Computed values

Within r²SCAN, PtTi<sub>2</sub>V (space group Fm-3m) is found to have a stiffness matrix element C12 of 113.8 GPa, a stiffness matrix element C44 of 69.89 GPa, a maximum local spin moment of 1.553 Bohr magnetons, a Voigt-Reuss-Hill Poisson ratio ν<sub>VRH</sub> of 0.309, a polycrystalline P-wave velocity of 5.259 km s⁻¹ and a S-wave velocity of the polycrystalline material of 2.766 km s⁻¹.
B2NSb (space group P-6m2) was studied in LDA, where its formation energy from the elements equals 1.6 eV atom⁻¹.
Within GGA-PBE, antiperovskite CGaMn<sub>3</sub> (space group Pm-3m) (antiferromagnetic order between adjacent (111) planes) is found to have a DOS near E<sub>F</sub> (about ±0.4 eV) of 0.813 states/eV per atom, a maximum local spin moment of 1.739 Bohr magnetons and an energy relative to the FM-initialized state of -6.46 meV per Mn atom. Experimentally, CGaMn3 (Pm-3m) has an ordered moment of 1.54 μB (powder, for Mn, 150 K, neutron diffraction).
Pb<sub>4</sub>S<sub>5</sub>Sb<sub>2</sub>Te<sub>2</sub> (space group R-3m) (ε_[1-100] = -0.8%, uniaxial) was studied in r²SCAN, where its direction-averaged hole mass m<sub>h</sub> (harmonic mean) equals 0.140 m_e.
Within r²SCAN+rVV10, a sheet of TiVS4 (on the lattice of HfVS4) is found to have a magnetization M of 0.2 μ_B/atom.
NiAg (space group R-3m) was studied in GGA-PBEsol, where its DOS near E<sub>F</sub> (about ±0.2 eV) equals 0.993 states/eV per atom, its average v<sub>F</sub> equals 3.226 10⁵ m/s and its maximum local spin moment equals 0.312 Bohr magnetons.
Within vdW-DF-C09, TiMo2ReS8 (space group Imm2) (-0.5% uniaxial strain along [100]) is found to have a cell volume per atom of 17 Å³ per atom.
Within LDA, GeO<sub>8</sub>Si<sub>3</sub> (space group Cmmm) ((001) in-plane biaxial strain of +0.8%) is found to have a direction-averaged hole mass m<sub>h</sub> (harmonic mean) of 1.237 m_e, an E(ε) − E(0) of 1.585 meV/atom and a ⟨σ<sub>∥</sub>⟩ (tension positive) of 3.865 GPa.
CuIr (space group R-3m) was studied in GGA-PBEsol, where its cell volume per atom equals 13 Å³ per atom.
Within GGA-PBE, Si<sub>2</sub>TiV (space group Cmmm) (remark: doubtful) is found to have an average v<sub>F</sub> of 3.329 10⁵ m/s.
AgMo (space group R-3m) was studied in PET-OMat-S (machine-learned potential), where its formation energy from the elements equals 0.5 eV atom⁻¹.
Within CHGNet 0.3.0 (machine-learned potential), PdPt<sub>3</sub> (space group Cmmm) is found to have a cell volume per atom of 16 Å³ per atom.
CaNi<sub>2</sub>P<sub>2</sub> (space group I4/mmm) was studied in LAK, where its DOS near E<sub>F</sub> (about ±0.2 eV) equals 0.415 states/eV per atom.
Within GGA-PBE, GaIn<sub>3</sub>P<sub>4</sub> (space group P-4m2) is found to have a lowest zone-center optical phonon frequency (negative if imaginary) of 59.68 cm-1.
Within RPBE, N<sub>3</sub>VW<sub>2</sub> (space group R32) (R32 site ordering, fraction of unlike pairs = 58%) is found to have a DOS near E<sub>F</sub> (about ±0.4 eV) of 0.491 states/eV per atom.
AlBSb2 (space group R3m) was studied in r²SCAN, where its cell volume per atom equals 24 Å³ per atom.
Cr<sub>3</sub>MoO<sub>8</sub> (space group Cmmm) was studied in GGA-PBEsol, where its magnetization M equals 0.7 μ_B/atom.
Within GGA-PBE, Al<sub>2</sub>Ga<sub>3</sub>N<sub>6</sub>Sc (space group Cm) (ε_[100] = +1.5%, uniaxial) is found to have a longest Ga bond length in the first coordination shell of 2.024 Å and a mean strain normal to the load axis of -0.393 %.
Within LDA, GeO<sub>4</sub>Zn<sub>3</sub> (space group R3m) ((0001) in-plane biaxial strain of +0.5%) is found to have a calculated E<sub>gap</sub> of 0.2 eV.
Within PET-OMAD-S (machine-learned potential), BaSrHf2O6 (space group P4/mmm) (+1% biaxial strain in the (001) plane) is found to have a cell volume per atom of 14 Å³ per atom.
Cl<sub>3</sub>K<sub>2</sub>Na (space group P-3m1) ((0001) in-plane biaxial strain of -1.2%) was studied in SevenNet-l3i5 (machine-learned potential), where its cell volume per atom equals 29 Å³ per atom.
Within rSCAN, Co<sub>2</sub>RhRu (space group P3m1) ((0001) in-plane biaxial strain of -0.75%) is found to have a DOS near E<sub>F</sub> (about ±0.2 eV) of 0.976 states/eV per atom, an average v<sub>F</sub> of 3.716 10⁵ m/s, a spin polarization around the Fermi energy of -19.47 % and a maximum local spin moment of 1.915 Bohr magnetons.
CoNi<sub>3</sub>Si<sub>8</sub> (space group C2/m) was studied in MS2, where its DOS near E<sub>F</sub> (about ±0.4 eV) equals 0.175 states/eV per atom.
hexagonal lanthanum trichloride was studied in CHGNet 0.3.0 (machine-learned potential), where its cell volume per atom equals 28 Å³ per atom.